{"compound": "CrFeH", "space_group": "Pmma", "system": "-0.75% biaxial strain in the (100) plane", "method": "PBEsol", "volume [Å³ per atom]": 7.5}
{"compound": "Mn₂Ge", "space_group": "No. 194", "system": "under biaxial strain of +0.75% in the (0001) plane", "method": "PBEsol", "magnetization M [μB/atom]": 1.39}
{"compound": "Na5InF8", "space_group": "I-4", "method": "PBEsol+D3(BJ)", "volume [Å³ per atom]": 11.4}
{"compound": "Bi2RuTiO6", "space_group": "C2/m", "method": "PBEsol", "formation energy [eV/atom]": -1.52}
{"compound": "Ag₂MgGeSe₄", "space_group": "No. 5", "method": "sX-LDA", "median photon energy of the optical transitions [eV]": 5.433}
{"compound": "Li₆SrF₈", "space_group": "No. 148", "method": "LDA", "electron band mass [m₀]": 0.68}
{"compound": "ZnMn₃C₂", "space_group": "No. 194", "system": "in the ferromagnetic phase", "method": "PBEsol", "density of states within about 0.4 eV of the Fermi energy [states/eV per atom]": 0.582, "spin polarization near the Fermi level [%]": -13.16, "polycrystalline shear modulus in the Voigt-Reuss-Hill approximation [GPa]": 101.5, "polycrystalline Young's modulus (Hill) [GPa]": 258.5, "stiffness matrix element C11 [GPa]": 323.1, "stiffness matrix element C12 [GPa]": 105.9}
{"compound": "Mg₄Hg₂S₃Se₃", "space_group": "No. 156", "method": "LDA", "calculated bandgap energy [eV]": 0.76}
{"compound": "IrRhMo₄WTa", "space_group": "No. 25", "method": "HSE06", "volume [Å³ per atom]": 15.4}
{"compound": "Ir₂MnTa", "space_group": "No. 47", "system": "under biaxial strain of +1.5% in the (001) plane", "method": "PET-OMat-S (machine-learned potential)", "remark": "not the ground state", "volume [Å³ per atom]": 14.9}
{"compound": "InAg₆Sb", "space_group": "No. 139", "method": "r2SCAN", "volume [Å³ per atom]": 19.3}
{"compound": "ordered In₀.₇₅Al₀.₂₅P₀.₇₅As₀.₂₅", "space_group": "No. 25", "system": "lattice fixed to that of Ga₃AlP₃As", "method": "PBEsol", "calculated Eg (direct) [eV]": 1.273}
{"compound": "ZrAu3", "space_group": "Pmmn", "method": "r²SCAN+SOC", "volume [Å³ per atom]": 18.1}
{"compound": "alpha-PtTi", "method": "PET-MAD-S 1.6 (machine-learned potential)", "volume [Å³ per atom]": 15.4, "lab value": "PtTi (Pm-3m): volume = 16.26 Å³/atom (diffraction)"}
{"compound": "Al5GaPBi2Sb3", "space_group": "Cm", "method": "LDA", "remark": "doubtful: the gap is so narrow that the bands may be crossed or inverted", "calculated Eg (direct) [eV]": 0.104}
{"compound": "VMo2SiN2", "space_group": "P4mm", "method": "HSE06", "density of states within about 0.2 eV of the Fermi energy [states/eV per atom]": 0.315}